DFT results

CuBS2 (space group P21) by SCAN0 -> calculated band gap 2.7 eV; vs experimental value: CuBS2 (I-42d): band gap = 3.61 eV (powder, UV-Vis diffuse reflectance)